At the r2SCAN level, Pd5Cu3 (space group No. 123) shows a bulk modulus B of 176 GPa. According to MACE-MPA-0 (machine-learned potential), Zr4FeNiBi2 (space group No. 6) has a bulk modulus B of 87 GPa. According to PBEsol, ScZr4TiPb4 (space group No. 83) has a bulk modulus B of 100 GPa. According to r2SCAN, MgCdSe2 (space group No. 164) has a bulk modulus B of 67 GPa. At the PBEsol level, hexagonal TaB2 shows a bulk modulus B of 319 GPa. Measurements on TaB2 (P6/mmm) find a bulk modulus of 336.3 GPa (AlB2-type hexagonal, powder, equation of state from high-pressure X-ray diffraction). According to PBEsol, CdSnO3 (space group No. 167) has a bulk modulus B of 170 GPa. As measured, CdSnO3 (phase not stated) has a bulk modulus of 185 GPa. At the MACE-MPA-0 (machine-learned potential) level, ZnPb3Se2Te2 (space group Cmmm) shows a bulk modulus B of 40 GPa. According to SevenNet-0 (machine-learned potential), NbNi3 (space group No. 166) has a bulk modulus B of 238 GPa.